MoCrO5S (space group Pm), -1.5% biaxial strain in the (001) plane by PBE+D3(BJ) -> lowest zone-centre optic mode frequency (negative when imaginary) 32.75 cm⁻¹
cubic SrTiO3, +2.25% [110]/[001] shear strain by rigid-ion Morse (force field) (remark: without LO-TO splitting) -> highest optical phonon frequency at Γ 703 cm⁻¹ [experiment: unstrained SrTiO3 (cubic perovskite, Pm-3m): highest zone-centre phonon 546 cm⁻¹ (earlier experimental reports)]
KBe2BO3F2 (space group R32), relaxed from C2 by GGA-PBEsol -> average volume per atom 11.8 A^3/atom [experiment: volume 11.78 Å³/atom (diffraction)]
Ti4GeSi7 (space group C2) by GGA-PBE -> DOS within ~0.4 eV of EF 0.368 states/eV per atom
TiRuIrAl (space group P4mm) by PET-OMat-S+D3(BJ) (machine-learned potential) -> average volume per atom 13.8 A^3/atom
rock-salt YN (space group Fm-3m), +1.6% biaxial strain in the (001) plane, other dimensions held by PET-OMat-S (machine-learned potential) -> E_strain 8.595 meV per atom, mean biaxial stress (tension positive) 5.606 GPa
Co3Pd2 (space group I4/mmm), no spin by GGA-PBEsol -> calculated Eg 0.00 eV
GeSi9 (space group R3m) by PET-OMAD-S (machine-learned potential) -> lowest zone-centre optic mode frequency (negative when imaginary) 64.36 cm⁻¹
HfZn3 (space group Pm-3m) by RPBE -> B0 93 GPa
Si2GeO6 (space group C222) by PET-MAD-S 1.6 (machine-learned potential) -> average volume per atom 14.5 A^3/atom
TlCu7O4 (space group P2/m) by MACE-MPA-0+D3(BJ) (machine-learned potential) -> shear modulus (VRH average) 11.20 GPa, Hill Young's modulus EH 31.95 GPa, Hill-averaged Poisson ratio 0.426, longitudinal acoustic velocity (polycrystalline average) 3.533 km s⁻¹, shear sound speed (polycrystalline) 1.266 km s⁻¹, ΘD (elastic) 177.1 K
HgMg3S3Se (space group P3m1), same cell size and shape as HgCd3S3Se by SevenNet-0 (machine-learned potential) -> elastic constant C44 17.52 GPa, Hill-averaged Poisson ratio 0.263, longitudinal acoustic velocity (polycrystalline average) 4.209 km s⁻¹, shear sound speed (polycrystalline) 2.389 km s⁻¹, ΘD (elastic) 262.5 K